DFT results

orthorhombic LaCoGe2 (Cmcm) was studied in DFT (r2SCAN), where its cell volume per atom equals 19.5 Å^3/atom.

Within r²SCAN+rVV10, orthorhombic KBaGe3Te (Cmcm) is found to have a cell volume per atom of 31.6 Å^3/atom.

As measured, CdSiO3 (P21/c) has a volume of 12.62 Å³/atom (293 K, diffraction). rhombohedral cadmium metasilicate (R-3) was studied in hybrid DFT (HSE06), where its cell volume per atom equals 10.3 Å^3/atom.

Within r²SCAN+rVV10, CsPO2S (P21/c) is found to have a cell volume per atom of 22.3 Å^3/atom.

Within DFT (r2SCAN), ZrNiP8 (P-31c) is found to have a cell volume per atom of 16.2 Å^3/atom.

hexagonal Li2PtNbO2 (P-6m2) was studied in DFT-PBEsol, where its cell volume per atom equals 10.9 Å^3/atom.

In the lab, V2O5 (Pmmn) shows a volume of 12.91 Å³/atom (diffraction). Within r²SCAN+rVV10, V2O5 (Pmna) is found to have a cell volume per atom of 12.2 Å^3/atom.

stannite copper manganese tin selenide (I-42m) was studied in DFT (r2SCAN), where its cell volume per atom equals 23.7 Å^3/atom.

LiYAg2P2 (P-3m1) was studied in r²SCAN+rVV10, where its cell volume per atom equals 17.4 Å^3/atom.

Y2Hg3Pb3 (Pmmm) was studied in DFT (r2SCAN), where its cell volume per atom equals 25.8 Å^3/atom.

tetragonal BaPbW2O8 (I-4m2) was studied in DFT (r2SCAN), where its cell volume per atom equals 18.3 Å^3/atom.

Within DFT (r2SCAN), rhombohedral U2Ru3Ga (R-3m) is found to have a cell volume per atom of 17.1 Å^3/atom.